Q: What does mTASK give for C8H8Fe2N8O4S2 (P-1) (P = 0.5 GPa) (remark: doubtful: a label or description may not fit the structure that was computed)?
A: The calculated band gap is 1.74 eV.

Task: estimate the HSE06 result for F6RaTi (R-3m).
Answer: calculated band gap 6.70 eV

Task: estimate the vdW-DF-cx result for CuNi6Pt (P4/mmm).
Answer: calculated band gap 0.00 eV

Q: What does LDA give for Y4Te3S4 (C2/m)?
A: The calculated band gap is 1.40 eV.

Q: What does PBEsol give for AgLaMgPb2 (I-4m2)?
A: The calculated band gap is 0.00 eV.

Task: estimate the HSE06+D3(BJ) result for Al2B4N3As3 (Amm2).
Answer: calculated band gap 0.93 eV

Task: estimate the HSE06 result for ZnS (P3m1) (at 6 GPa).
Answer: calculated band gap 3.61 eV
Experiment gives ZnS (β, zincblende, F-43m) at ambient pressure a band gap of 3.84 eV.

Q: What does mBEEF give for CoFeHf8Zn2 (I4/mmm)?
A: The calculated band gap is 0.00 eV.

Task: estimate the PBEsol result for Ag4Br5Cu (R3m).
Answer: calculated band gap 0.36 eV

Q: What does PBEsol give for Fe2Pd8Ru (C2/m)?
A: The calculated band gap is 0.00 eV.

Q: What does HSE06 give for AgInTe2 (silver indium telluride) (Pca2_1)?
A: The calculated band gap is 0.46 eV.
Measurements on AgInTe2 (I-42d) find a band gap of 1.0 eV.

Task: estimate the HSE06 result for S6TiW2 (P-6m2).
Answer: calculated band gap 0.00 eV

Task: estimate the r²SCAN result for Ag5Li3 (P4/mmm) (under biaxial strain of +1% in the (110) plane).
Answer: calculated band gap 0.00 eV

Q: What does r²SCAN give for C3CrTiW (P-6m2) (P-6m2-type order, 14% pairs of dissimilar atoms)?
A: The calculated band gap is 0.00 eV.

Task: estimate the DD-r2SCANH result for KHS (Pmc21).
Answer: calculated band gap 6.23 eV

Task: estimate the r2SCANh result for FeLiNbSn (F-43m) (under biaxial strain of -0.5% in the (001) plane).
Answer: calculated band gap 1.31 eV

Q: What does vdW-DF2 give for B2BaBe2F2O6Zn (P-3)?
A: The calculated band gap is 5.22 eV.

Q: What does r²SCAN give for Co2TiZr (Fm-3m) (under biaxial strain of -2.4% in the (111) plane)?
A: The calculated band gap is 0.00 eV.

Q: What does HSE06 give for Ag4HfSc3 (P4/mmm)?
A: The calculated band gap is 0.00 eV.

Task: estimate the DSH result for C8O4Te2 (Pnnm).
Answer: calculated band gap 2.70 eV

Q: What does HSE06+D3(BJ) give for AsBrPo (P3m1)?
A: The calculated band gap is 0.41 eV.

Q: What does HSE06 give for C6Si3Ta2Ti (P3m1) (under biaxial strain of +3% in the (11-20) plane)?
A: The calculated band gap is 0.00 eV.

Q: What does r²SCAN give for AlHf2Nb (Cmcm) (-1% [001] uniaxial strain)?
A: The calculated band gap is 0.00 eV.

Q: What does HSE06 give for AlB2-type hafnium diboride (P6/mmm) (+1% [1-100] uniaxial strain)?
A: The calculated band gap is 0.00 eV.
When unstrained HfB2 (P6/mmm) is measured, the band gap is 0 eV (a metal, no gap).

Q: What does HSE06 give for Sc2In2Al3N7 (Cm)?
A: The calculated band gap is 3.04 eV.

Q: What does DD-PBE0 give for Br4CaRb2 (I4/mmm)?
A: The calculated band gap is 6.82 eV.

Task: estimate the evGW0@PBEsol result for Cs2InBiI6 (Fm-3m) (+1.5% biaxial strain in the (111) plane).
Answer: calculated band gap 1.03 eV

Q: What does r²SCAN give for Al3BCo6Y2 (P-6m2)?
A: The calculated band gap is 0.00 eV.

Q: What does HSE06 give for Sn4S3Se (Amm2)?
A: The calculated band gap is 0.61 eV.
Measurements on SnS0.75Se0.25 (alloy, orthorhombic, Pnma) find a smallest direct gap of 1.2 eV (film, UV-Vis transmission).

Q: What does PBEsol give for GeO4Ti (I-4) ((001)-plane biaxial strain: +1.5%, cell clamped out of plane)?
A: The calculated band gap is 4.24 eV.

Task: estimate the r²SCAN result for Cr5Ir (P4/mmm) (remark: doubtful).
Answer: calculated band gap 0.00 eV

Q: What does LDA give for As3B2In2Sb (Fmm2)?
A: The calculated band gap is 0.00 eV.